Computed values

alpha-NaFeO2-type SrHfN2 in R-3m by r2SCANh => calculated band gap 1.20 eV
K2TaCl7 in C2/c by r2SCAN+rVV10 => magnetic moment 0.00 μB/atom
Cs3AgI4 in I-43m by an optimally tuned hybrid with spin-orbit coupling => calculated band gap 5.25 eV
NaC9 in Cmmm by r2SCAN+rVV10 => formation energy 0.02 eV/atom
Cs2KNbSn5 in Cmcm by PBE => calculated band gap 0.00 eV
TlYBr4 in P2/c by an optimally tuned hybrid with spin-orbit coupling => calculated band gap 5.43 eV
NiFeF6 in P21/c by r2SCAN+U => magnetic moment 0.00 μB/atom
TiFe in Cmmm by PBE => volume 13.1 Å³/atom [measured: TiFe (Pm-3m): volume = 13.18 Å³/atom (diffraction)]